A Te substitutional on I (next to 4 K and 2 Na) in K3Na2I5 [Immm] (on 1 of 15 sublattice sites) was studied in evGW@r2SCAN (remark: doubtful), where its calculated width of the largest electronic gap close to EF equals 3.437 eV.

A neutral vacant S site (site 2 of 3) in In8Te2Se3S3 [Pm] (32-atom simulation cell) was studied in HSE06+D3(BJ), where its calculated width of the largest electronic gap close to EF equals 0.797 eV and its calculated ε(lowest unoccupied) − ε(highest occupied) equals 0.797 eV.

Li4CaSb2 [R-3m] was studied in HSE06+SOC, where its calculated width of the largest electronic gap close to EF equals 1.120 eV and its calculated ε(lowest unoccupied) − ε(highest occupied) equals 1.120 eV.

A Ba substitutional on K in elpasolite K2LiAlH6 (on 1 of 8 sublattice sites) was studied in LAK, where its calculated width of the largest electronic gap close to EF equals 3.157 eV and its calculated ε(lowest unoccupied) − ε(highest occupied) equals 0.000 eV.

Within rVV10, a neutral Ga vacancy (site 5 of 8) in Ga8Te3Se3S2 [Cm] (32-atom cell) is found to have a calculated width of the largest electronic gap close to EF of 0.489 eV and a calculated ε(lowest unoccupied) − ε(highest occupied) of 0.000 eV.

Within DSH, pyrite-type GeN2 [Pa-3] is found to have a calculated width of the largest electronic gap close to EF of 4.123 eV and a calculated ε(lowest unoccupied) − ε(highest occupied) of 4.123 eV.

Within r2SCANh, an Ag substitutional on Mg in MgCd3Po4 [I-42m] (on 1 of 4 sublattice sites) is found to have a calculated width of the largest electronic gap close to EF of 0.245 eV and a largest single-site spin moment (m_max) of 0.049 Bohr magnetons.

CsCaSbCl6 [P312] was studied in HSE06, where its calculated width of the largest electronic gap close to EF equals 4.425 eV and its calculated ε(lowest unoccupied) − ε(highest occupied) equals 4.425 eV.

A S substitutional on O (next to 4 Al) in magnesium aluminum oxide [Cmcm] (S doping level: 4.17%) was studied in GW (G₀W₀@r2SCAN), where its calculated width of the largest electronic gap close to EF equals 7.269 eV and its calculated ε(lowest unoccupied) − ε(highest occupied) equals 7.269 eV.

Within TPSSh, MoCoGa [F-43m] is found to have a calculated width of the largest electronic gap close to EF of 0.308 eV and a calculated ε(lowest unoccupied) − ε(highest occupied) of 0.308 eV.

Within HSE06, Ge substituting for N in CuPN2 [I-42d] (25% Ge) is found to have a calculated width of the largest electronic gap close to EF of 1.407 eV and a calculated ε(lowest unoccupied) − ε(highest occupied) of 0.000 eV.

As measured, undoped CuSbS2 (Pnma) has a band gap of 1.5 eV (approximate). A C substitutional on S (3-fold site) in chalcostibite copper antimony disulfide (C doping level: 12.5%) was studied in r2SCAN+SOC (remark: doubtful: the cells may differ in a second way, such as a distortion that only some of them made, so their differences needn't come from the stated change), where its calculated width of the largest electronic gap close to EF equals 0.236 eV.

A P substitutional on S in Cs4SSe [R-3m] (on 1 of 4 sublattice sites) was studied in r2SCAN+D3(BJ) (remark: doubtful), where its calculated width of the largest electronic gap close to EF equals 0.784 eV.

lithium niobate-type zinc metagermanate was studied in PBE0, where its calculated width of the largest electronic gap close to EF equals 4.332 eV and its calculated ε(lowest unoccupied) − ε(highest occupied) equals 4.332 eV.

Within HSE06, Ga3AlP4 [C222_1] is found to have a calculated width of the largest electronic gap close to EF of 2.294 eV and a calculated ε(lowest unoccupied) − ε(highest occupied) of 2.294 eV.

A neutral vacant Ba site (next to 9 O) in Ba2CrO3F [P4/nmm] (28-atom simulation cell) was studied in DD-r2SCANH, where its calculated width of the largest electronic gap close to EF equals 0.652 eV, its calculated ε(lowest unoccupied) − ε(highest occupied) equals 0.000 eV, its net magnetic moment of the simulation cell (spin only) equals 10 Bohr magnetons and its largest single-site spin moment (m_max) equals 2.833 Bohr magnetons.

Measurements on undoped ScCuO2 (3-layer polytype, R-3m) find an optical gap of 3.88 eV (powder, UV-vis absorption spectra). A Nb substitutional on Sc in delafossite ScCuO2 [R-3m] (on 1 of 7 sublattice sites) was studied in HSE06, where its calculated width of the largest electronic gap close to EF equals 1.799 eV and its calculated ε(lowest unoccupied) − ε(highest occupied) equals 1.258 eV.

A neutral Se-on-S antisite (site 1 of 9) in a sheet of W2Mo3S9Se (30-atom cell) was studied in GFN1-xTB (tight binding), where its calculated width of the largest electronic gap close to EF equals 1.629 eV and its calculated ε(lowest unoccupied) − ε(highest occupied) equals 1.629 eV.

Within LDA, Mg3CrN4 [Pmn2_1] is found to have a calculated width of the largest electronic gap close to EF of 1.764 eV and a calculated ε(lowest unoccupied) − ε(highest occupied) of 1.764 eV.

A neutral vacant B site in CsBC4N4 [C2/c] (40-atom simulation cell) was studied in HSE06, where its calculated width of the largest electronic gap close to EF equals 4.988 eV, its calculated ε(lowest unoccupied) − ε(highest occupied) equals 1.290 eV, its net magnetic moment of the simulation cell (spin only) equals 1 Bohr magnetons and its largest single-site spin moment (m_max) equals 0.095 Bohr magnetons.

Within GW (G₀W₀@r2SCAN), ZnIn2S2Se2 [P1] is found to have a calculated width of the largest electronic gap close to EF of 2.235 eV and a calculated ε(lowest unoccupied) − ε(highest occupied) of 2.235 eV.

Within PBEsol, Te substituting for Br (next to 3 Mn) in a sheet of PbMn2Br6 (1 in 18) is found to have a calculated width of the largest electronic gap close to EF of 0.836 eV.

A neutral vacant Br site (3-fold site) in Cs3Li2Br5 [Imm2] (30-atom simulation cell) was studied in DD-PBE0, where its calculated width of the largest electronic gap close to EF equals 3.847 eV, its calculated ε(lowest unoccupied) − ε(highest occupied) equals 2.077 eV, its net magnetic moment of the simulation cell (spin only) equals 1 Bohr magnetons and its largest single-site spin moment (m_max) equals 0.020 Bohr magnetons.

Within HSE06, a neutral vacant Pt site in Tl2PtCl5Br [I4mm] (36-atom simulation cell) is found to have a calculated width of the largest electronic gap close to EF of 2.706 eV and a calculated ε(lowest unoccupied) − ε(highest occupied) of 2.706 eV.

Within DD-r2SCANH, In substituting for Al (next to 3 P and 1 Si) in AlSiP [P3m1] (1 in 18) is found to have a calculated width of the largest electronic gap close to EF of 1.823 eV and a calculated ε(lowest unoccupied) − ε(highest occupied) of 1.823 eV.

As substituting for Mg in MgC2 [P42/mnm] (1 in 16) was studied in HSE06 (remark: doubtful: the cell's symmetry or starting geometry may have kept it from a lower structure), where its calculated width of the largest electronic gap close to EF equals 1.539 eV and its calculated ε(lowest unoccupied) − ε(highest occupied) equals 1.539 eV.

An Al substitutional on Cd in Cd2Zn2SSe3 [Amm2] (on 1 of 8 sublattice sites) was studied in HSE06, where its calculated width of the largest electronic gap close to EF equals 1.788 eV and its calculated ε(lowest unoccupied) − ε(highest occupied) equals 0.000 eV.

Within HSE06, UI2O8 [P2_1/c] is found to have a calculated width of the largest electronic gap close to EF of 4.038 eV and a calculated ε(lowest unoccupied) − ε(highest occupied) of 4.038 eV.

Bi substituting for Mg in MgAu2F8 [P21/c] (1 in 4) was studied in HISS (remark: doubtful), where its calculated width of the largest electronic gap close to EF equals 3.599 eV.

Experiment gives undoped ZnIn2Se4 (I-4) a band gap of 1.82 eV. A Te substitutional on Se in zinc indium selenide [P-42m] (on 1 of 16 sublattice sites) was studied in sX-LDA, where its calculated width of the largest electronic gap close to EF equals 1.323 eV and its calculated ε(lowest unoccupied) − ε(highest occupied) equals 1.323 eV.

A neutral Fr vacancy in FrInO2 [I-42d] (32-atom cell) was studied in r2SCAN, where its calculated width of the largest electronic gap close to EF equals 2.206 eV and its calculated ε(lowest unoccupied) − ε(highest occupied) equals 0.000 eV.

A neutral interstitial He atom in LuCuO2 [P6_3/mmc] (32-atom simulation cell) was studied in HSE06, where its calculated width of the largest electronic gap close to EF equals 3.640 eV and its calculated ε(lowest unoccupied) − ε(highest occupied) equals 3.640 eV.